Simulation summary

According to r2SCANh, Cd3ZnS3Se [Amm2] has a theoretical E$_{g}$ (direct) of 1.912 eV and a median optical transition energy E$_{med}$ of 6.716 eV.
According to DFT-r2SCAN, Al$_{3}$O$_{6}$Sc [R-3] has a theoretical E$_{g}$ (direct) of 5.239 eV.
At the r2SCAN0 level, ordered Mg$_{0.4}$Cd$_{0.4}$Zn$_{0.2}$S [Imm2] shows a theoretical E$_{g}$ (direct) of 4.090 eV and a median optical transition energy E$_{med}$ of 8.618 eV.
At the evGW@r2SCAN level, HfS$_{4}$Se$_{6}$Sn$_{4}$ [P3m1] (+2% biaxial strain parallel to (0001)) shows a theoretical E$_{g}$ (direct) of 1.926 eV and a median optical transition energy E$_{med}$ of 5.567 eV.
In experiments on Xe (Fm-3m), the band gap is 9.3 eV (exciton series limit in absorption and reflection). At the HSE06+D3 level, xenon (Xe) [P6$_{3}$/mmc] shows a theoretical E$_{g}$ (direct) of 7.383 eV, a G$_{H}$ of 0.88 GPa, an isotropic Young's modulus in the Voigt–Reuss–Hill (VRH) scheme of 2.25 GPa, a ΔE vs. FCC of 0.00 meV atom⁻¹ and a polycrystalline Poisson's ratio ν (Hill average) of 0.280.
According to r2SCAN+D3(BJ)-ATM, C$_{5}$H$_{5}$ClISb [P2$_{1}$/m] has a theoretical E$_{g}$ (direct) of 1.612 eV.
According to DFT-HSE06, C$_{3}$Y$_{4}$ [I-43d] (at p = 1.5 GPa) has a theoretical E$_{g}$ (direct) of 1.089 eV and a median optical transition energy E$_{med}$ of 3.523 eV.
According to B1WC, calcium hydride fluoride (CaHF) [P4/nmm] has a theoretical E$_{g}$ (direct) of 3.649 eV.
At the vdW-DF-C09 level, C10CdMn2O10 [P-1] shows a theoretical E$_{g}$ (direct) of 3.118 eV.
According to DFT-HSE06, AgLaPbS$_{2}$Se [Cmcm] has a theoretical E$_{g}$ (direct) of 2.472 eV.
According to DFT (LDA), MgPb$_{3}$Se$_{3}$Te [Pmm2] (remark: doubtful: the gap is so narrow that the bands may be crossed or inverted) has a theoretical E$_{g}$ (direct) of 0.098 eV.
According to rVV10, chloroform (CHCl$_{3}$) [P6$_{3}$] (at p = 8 GPa) has a theoretical E$_{g}$ (direct) of 4.409 eV.
According to DFT-PBEsol, FH$_{5}$Rb$_{2}$Sn [I4mm] has a theoretical E$_{g}$ (direct) of 2.034 eV.
According to DFT-PBEsol, ordered Ba$_{0.5}$Sr$_{0.5}$AgAuSnSe$_{4}$ [P2] (-1% biaxial strain parallel to (001)) (remark: doubtful: the gap is so narrow that the bands may be crossed or inverted) has a theoretical E$_{g}$ (direct) of 0.057 eV.
According to optPBE-vdW, CoYZn$_{4}$ [F-43m] (at p = 7.5 GPa) has a theoretical E$_{g}$ (direct) of 0.682 eV.
At the DFT-HSE06 level, B$_{2}$BaGa$_{2}$Se$_{7}$ [R32] shows a theoretical E$_{g}$ (direct) of 2.106 eV.